{"formula": "trirutile MgTa₂O₆", "case": "substitutional Cu impurity at the Mg site, substituted fraction x = 1/4", "xc": "DFT (r2SCAN)", "lattice constant a [Å]": 4.725, "lattice constant c [Å]": 9.188, "mean distance from the doped site to its 6 nearest neighbours [Å]": 2.103, "change in volume per atom [%]": 0.007}
{"formula": "rhombohedral KCrSeTe", "sg": "R3m, no. 160", "xc": "DFT (r2SCAN)", "lattice constant a [Å]": 3.989, "lattice constant c [Å]": 23.08, "density [g/cm³]": 4.661, "mean distance to the nearest neighbour [Å]": 2.811, "shortest distance between two atoms [Å]": 2.638}
{"formula": "RhCo3", "sg": "P63/mmc", "case": "Ir substituting for Co, 1 in 18", "xc": "DFT (PBEsol)", "lattice constant a [Å]": 5.102, "lattice constant c [Å]": 4.071, "mean distance from the doped site to its 12 nearest neighbours [Å]": 2.554, "change in volume per atom [%]": 1.264}
{"formula": "tetragonal ordered Mg₀.₅Zn₀.₅O", "sg": "I4̄2d, no. 122", "case": "at a (001) biaxial strain of +0.75%", "xc": "DFT (PBEsol)", "lattice constant a [Å]": 4.576, "lattice constant c [Å]": 9.088}
{"formula": "monoclinic RuAg₂Zn₅", "sg": "C2/m, no. 12", "case": "substitutional Mg impurity at the Zn site (next to 4 Ru and 8 Zn), substituted fraction x = 1/20", "xc": "DFT (r2SCAN)", "lattice constant a [Å]": 5.557, "lattice constant b [Å]": 5.551, "lattice constant c [Å]": 8.074, "mean distance from the doped site to its 12 nearest neighbours [Å]": 2.739, "change in volume per atom [%]": 0.814}
{"formula": "rhombohedral HfNb₄MoN₆", "sg": "R3, no. 146", "case": "substitutional Bi impurity at the Hf site, substituted fraction x = 1/4", "xc": "DFT (r2SCAN)", "lattice constant a [Å]": 5.174, "lattice constant c [Å]": 16.85, "mean distance from the doped site to its 6 nearest neighbours [Å]": 2.386, "change in volume per atom [%]": 1.624}
{"formula": "cubic TiMn₂Ge", "sg": "Fm3̄m, no. 225", "case": "substitutional Ta impurity at the Ti site, substituted fraction x = 1/8", "xc": "DFT (r2SCAN)", "remark": "doubtful", "lattice constant a [Å]": 6.082, "mean distance from the doped site to its 8 nearest neighbours [Å]": 2.637, "change in volume per atom [%]": 0.577}
{"formula": "orthorhombic SiSe₂", "sg": "Ibam, no. 72", "xc": "r²SCAN+D3(BJ)", "lattice constant a [Å]": 5.940, "lattice constant b [Å]": 9.697, "lattice constant c [Å]": 5.840, "measured": "a = 6.003 Å (quoted from Pearson's Handbook, on the paper's own axes)"}